DFT results

[optB88-vdW] monoclinic Li₄Sr₃SnPbN₆ (Cm, #8): conduction-band effective mass = 0.22 m₀
[TM] trigonal MgCd₅S₂Te₄ (P3m1, #156), at 3 GPa: atomic volume = 29.1 Å^3/atom
[HSE] tetragonal ordered Mg₀.₅Zn₀.₅S (P4̄m2, #115) (remark: doubtful: it includes the strain energy of another functional's geometry): energy per atom referenced to the R3m structure = -1.97 meV/atom
[PET-OMat-S+D3(BJ) (machine-learned potential)] trigonal S (P3₂21, #154), -0.75% uniaxial strain along [0001] (remark: doubtful: it relaxed to a cell whose proportions differ from the given one's by over 8%): atomic volume = 23.2 Å^3/atom; vs experiment: unstrained S (Fddd): volume 25.78 Å³/atom (diffraction)
[vdW-DF-cx] monoclinic RbVBr₆ (C2/m, #12) (remark: doubtful: the gap is so narrow that the bands may be inverted): harmonic mean of the directional hole effective masses = 0.721 m₀
[PBEsol+D3] tetragonal Sr₄PBiO (I4mm, #107) (remark: doubtful): harmonic mean of the directional hole effective masses = 0.282 m₀
[N12] Ba2AuO2Cl (R-3m) (remark: doubtful: it includes the strain energy of another functional's geometry): enthalpy of formation = -2.03 eV per atom
[DFT-LDA] CsGaS2 (C2) (remark: doubtful): enthalpy of formation = -1.22 eV per atom
[r²SCAN] TaGeSi (F222): ρ(300 K) = 33.3 μΩ cm; vs experiment: TaGeSi (P6222): resistivity 60 μΩ cm (298 K)
[WC+SOC] Fe4HfSi3 (P4/mmm), -2% biaxial strain in the (001) plane (remark: doubtful: the average over energy may be far from the value at the Fermi level itself, and can even change the other way): DOS within ~0.2 eV of E_F = 0.332 states/eV per atom
[PBEsol+D3(BJ)] tetragonal Cs₂SrF₄ (I4/mmm, #139) (remark: without LO-TO splitting): highest-frequency Γ mode without LO–TO splitting = 441 1/cm
[GGA-PBEsol] orthorhombic Hf₃CP₂ (Immm, #71): atomic volume = 15.7 Å^3/atom